hexagonal LaPtSi in P-6m2 / r2SCAN+rVV10 / volume 22 Å^3/atom
trigonal In2GeF6 in P-3m1 / r2SCAN / volume 16 Å^3/atom
orthorhombic CaPb3 in Imm2 / r2SCAN / volume 30 Å^3/atom; vs lab value: CaPb3 (Pm-3m): volume = 29.25 Å³/atom (diffraction)
tetragonal Tl2InTaTe4 in I-42m / r2SCAN+rVV10 / volume 35 Å^3/atom
tetragonal Li5TaSi2O9 in P4mm / r2SCAN / volume 11 Å^3/atom
trigonal Ag2CeBr6 in P-31m / r2SCAN+rVV10 / volume 29 Å^3/atom
orthorhombic strontium chlorite in Ccce / r2SCAN+rVV10 / volume 15 Å^3/atom; vs lab value: volume = 16.28 Å³/atom (293 K, diffraction)
CsSiBr3 in R3m / r2SCAN+rVV10 / volume 34 Å^3/atom